Computed values

We ran DFT (PBEsol) on AuAlGeSe4 (I-4) (remark: doubtful) and found that its average ε_∞ is 11.05 and its n_∞ (orientational average) is 3.325.
We ran DFT (PBEsol) on Sr3Al2O6 (R-3c) and found that its average ε_∞ is 3.630, its n_∞ (orientational average) is 1.905 and its n_e − n_o is 0.073. Measurements on Sr3Al2O6 (Pa-3) find a refractive index of 1.728 (powder, at 589 nm, grain immersion).
When Ga2AlN2P (Imm2) is calculated with GAM (remark: doubtful), the average ε_∞ is 7.094 and the n_∞ (orientational average) is 2.663.
We ran DFT (PBEsol) on Rb2I3BrF2 (I4mm) (remark: doubtful) and found that its average ε_∞ is 3.643 and its n_∞ (orientational average) is 1.909.
When the cesium gold mercury telluride CsAuHgTe₂ (Cmme, orthorhombic) is calculated with DFT (PBEsol) (remark: doubtful), the average ε_∞ is 8.032 and the n_∞ (orientational average) is 2.834.
When the lithium lutetium platinum germanide LiLuPtGe (F4̄3m, cubic) is calculated with DFT (PBEsol) (remark: doubtful), the average ε_∞ is 23.56 and the n_∞ (orientational average) is 4.854.
When Ba₂AgAuTe₂F₂ (P4̄m2, tetragonal) is calculated with HLE16, the average ε_∞ is 5.426 and the n_∞ (orientational average) is 2.329.
When BaGeBr6 (Fm-3m) is calculated with DFT (PBEsol) (remark: doubtful), the average ε_∞ is 3.459 and the n_∞ (orientational average) is 1.860.
We ran EV93 on Ca₃In₂O₅Se (P4/mmm, tetragonal) and found that its average ε_∞ is 4.759 and its n_∞ (orientational average) is 2.182.
We ran DFT (PBEsol) on the cesium potassium lead arsenide CsKPb₂As₂ (P3m1, trigonal) (remark: doubtful) and found that its average ε_∞ is 12.26 and its n_∞ (orientational average) is 3.502.
When the Nb-Co-Ga-Bi compound Nb₂Co₂GaBi (I4̄2d, tetragonal) is calculated with DFT (PBEsol) (remark: doubtful), the average ε_∞ is 24.72 and the n_∞ (orientational average) is 4.972.
When trirutile-type Li₂TiF₆ (at a pressure of 3 GPa) is calculated with SOGGA, the average ε_∞ is 2.554, the n_∞ (orientational average) is 1.598 and the n_e − n_o is 0.024.
We ran EV93 on Na₂Ba₂UO₂S₄ (P1̄, triclinic) (biaxially strained by +3% in the (001) plane) and found that its average ε_∞ is 4.594 and its n_∞ (orientational average) is 2.143.
When C₁₆H₂₂Se₈ (P1̄, triclinic) is calculated with r2SCAN+D3(BJ) (remark: doubtful), the average ε_∞ is 4.344 and the n_∞ (orientational average) is 2.084.
We ran DFT (PBEsol) on the indium tin bromide In₂SnBr₄ (C2/m, monoclinic) (remark: doubtful) and found that its average ε_∞ is 5.505 and its n_∞ (orientational average) is 2.346.
We ran DFT (LDA) on rhombohedral KNbO₃ (R3m, rhombohedral) (+2% equibiaxial strain in (101̄0), other strain components zero) and found that its average ε_∞ is 5.189 and its n_∞ (orientational average) is 2.278. When unstrained KNbO3 (Amm2) is measured, the electronic permittivity is 4.69 and the refractive index is 2.21 (single crystal).
We ran r2SCAN+D3(BJ)-ATM on alpha-Y₂Si₂O₇ (uniaxial strain ε = +1% along [001]) and found that its average ε_∞ is 3.281 and its n_∞ (orientational average) is 1.811. Measurements on unstrained Y2Si2O7 (phase not stated) find a refractive index of 1.738 (at 589 nm, middle principal value).
We ran DFT (PBEsol) on O3-NaCoO₂ (remark: doubtful) and found that its average ε_∞ is 8.170 and its n_∞ (orientational average) is 2.858.
When HfZrO₂Se₂ (Pmm2, orthorhombic) (at a pressure of 2.5 GPa) is calculated with DFT (PBEsol) (remark: doubtful), the average ε_∞ is 10.54 and the n_∞ (orientational average) is 3.247.
We ran DFT (PBEsol) on ordered Sc₀.₇₅In₀.₂₅N (Pm3̄m, cubic) (+2% equibiaxial strain in (001), other strain components zero) (remark: doubtful) and found that its average ε_∞ is 12.66 and its n_∞ (orientational average) is 3.558.
We ran DFT (PBEsol) on zinc-blende BeO and found that its average ε_∞ is 3.134, its n_∞ (orientational average) is 1.770 and its n_e − n_o is 0.000. As measured, BeO (P63mc) has an electronic permittivity of 2.95 (square of refractive index) and a size of the birefringence of 0.014 (single crystal). As measured, BeO (hexagonal, P63mc) has a refractive index of 1.72 (at 589 nm).
When the rubidium calcium magnesium antimonide Rb₂CaMgSb₂ (P4̄m2, tetragonal) is calculated with DFT (PBEsol) (remark: doubtful), the average ε_∞ is 7.077 and the n_∞ (orientational average) is 2.660.
We ran SOGGA11 on the sodium neptunium oxide Na₅NpO₆ (C2/m, monoclinic) (biaxially strained by +1.5% in the (100) plane) and found that its average ε_∞ is 2.991 and its n_∞ (orientational average) is 1.729.
When LiTaTe2 (P63/mmc) is calculated with DFT (PBEsol) (remark: doubtful), the average ε_∞ is 15.36 and the n_∞ (orientational average) is 3.919.